First-principles data

[HSE12s] Ag4RhNi (space group I422, tetragonal): calculated band gap = 0.00 eV
[GGA-PBEsol] Ag4Al (space group C2/m, monoclinic): resistivity ρ at 300 K = 5.1 uOhm cm
[HSE06+D3(BJ)] Al2SeS (space group R3m, rhombohedral): calculated band gap = 2.05 eV
[HSE12s] ZnNi2Cu3 (space group P6/mmm, hexagonal), constrained to the MgNi2Cu3 lattice (remark: doubtful: the k-mesh, or the interpolation on it, may be too coarse): average DOS within approximately ±0.2 eV of the Fermi level = 0.257 states/eV per atom
[MACE-MPA-0 (machine-learned potential)] InGaPBi (space group Cc, monoclinic): cell volume per atom = 29.0 Å³/atom
[HSE06+D3] B2Cl3I3 (space group Pm, monoclinic), external pressure of 3 GPa: frequency of the lowest Γ-point optical mode (negative values denote imaginary frequencies) = 34.78 cm⁻¹
[PBEsol+D3(BJ)] Na3AuO (space group Pm-3m, cubic), +1% (001) biaxial strain: cell volume per atom = 18.0 Å³/atom
[GGA-PBEsol] C2SiGe3 (space group Cm, monoclinic): average DOS within approximately ±0.2 eV of the Fermi level = 0.183 states/eV per atom
[PET-OMat-S (machine-learned potential)] Ag3Au3O4 (space group R-3m, rhombohedral): frequency of the lowest Γ-point optical mode (negative values denote imaginary frequencies) = 50.64 cm⁻¹
[HSE] AgCNS (space group Pnnm, orthorhombic), +0.75% (001) biaxial strain: calculated band gap = 3.40 eV; vs observed: AgCNS (C2/c): band gap = 3.4 eV (powder, nanostructure, diffuse reflectance)
[r²SCAN] YGaAl2N4 (space group Cm): transverse sound velocity vt of the polycrystalline aggregate = 3.701 km/s, θD from the mean sound velocity = 532.9 K
[GGA-PBEsol] In3NP2 (space group C222, orthorhombic): calculated band gap = 0.00 eV
[evGW@r2SCAN] Ba3Mg2Cu2As4 (space group P-3m1, trigonal): calculated band gap = 0.60 eV
[MN15-L] Ga2AlNP2 (space group I-4m2, tetragonal), -1.2% (001) biaxial strain: calculated smallest direct gap = 0.998 eV
[DD-r2SCANH] CF4 phase II, external pressure of 2 GPa: calculated band gap = 17.33 eV
[MACE-MPA-0 (machine-learned potential)] MnIrPtAl (space group F-43m, cubic): enthalpy of formation = -0.64 eV/atom
[GGA-PBEsol] CaMoB4 (space group P6/mmm, hexagonal): mean free path of electrons at 300 K = 11.53 nm
[GGA-PBEsol] HfZrMoIr (space group F-43m): θD from the mean sound velocity = 330.8 K
[LDA] BaSr2O3 (space group Cmcm, orthorhombic): me* = 0.68 mₑ
[HISS] Pb2Cd2S3Te (space group Pm), +4.5% uniaxial strain along [010], other dimensions held: calculated band gap = 1.94 eV
[PBE0] NaMgZnBO3Br2 (space group R3, rhombohedral): second-order elastic constant C33 = 35.15 GPa, second-order elastic constant C44 = 6.19 GPa, Poisson's ratio (Hill) = 0.321, polycrystalline longitudinal sound velocity = 4.316 km/s, transverse sound velocity vt of the polycrystalline aggregate = 2.218 km/s, θD from the mean sound velocity = 266.3 K
[r2SCAN+D3(BJ)] Au2P2SeS3 (space group Cm, monoclinic): enthalpy of formation = -0.15 eV/atom
[TM] SrYNO (space group P4/mmm, tetragonal): enthalpy of formation = -2.18 eV/atom
[PBE0] AgCd2InS4 (space group I-42m, tetragonal) (remark: without LO-TO splitting): top zone-centre optical mode = 320 cm⁻¹
[r2SCAN+rVV10] PtIrGe2 (space group Pmc21): enthalpy of formation = -0.46 eV/atom
[GW (G0W0@r2SCAN)] orthorhombic BaSi2, (010)-plane biaxial strain: +1.6%, cell clamped out of plane: calculated smallest direct gap = 1.637 eV; vs observed: BaSi2 (Pnma): smallest direct gap = 1.39 eV (film, 500 nm, 295 K, direct absorption edge from photocurrent spectrum)
[PBEsol+DMFT] gamma′-Ni3Al (space group Pm-3m), +1.6% biaxial strain in the (001) plane: largest local d moment surviving at long times in the paramagnet = 0.166 μ_B, maximum equal-time d-shell moment = 1.007 μ_B, mass enhancement factor = 1.679
[r2SCAN+SOC] InGaS2Se (space group Cm, monoclinic), +0.75% (001) biaxial strain: E(ε) − E(0) = 0.565 meV per atom, avg. in-plane stress (+ = tension) = 0.473 GPa
[GGA-PBEsol] Al5N2As3 (space group I-4m2, tetragonal), constrained to the Ga5N2As3 lattice (remark: without LO-TO splitting): top zone-centre optical mode = 542 cm⁻¹
[PBEsol+DMFT] Zr2MnZn3 (space group R-3m, rhombohedral): largest local d moment surviving at long times in the paramagnet = 1.631 μ_B, maximum equal-time d-shell moment = 2.591 μ_B, mass enhancement factor = 1.725
[SG4] Ti (space group P6/mmm), +2.4% uniaxial strain along [1-100], other dimensions held: frequency of the lowest Γ-point optical mode (negative values denote imaginary frequencies) = 127.1 cm⁻¹
[vdW-DF3-opt2] Nb2W3Al (space group R-3m, rhombohedral): average DOS within approximately ±0.2 eV of the Fermi level = 0.520 states/eV per atom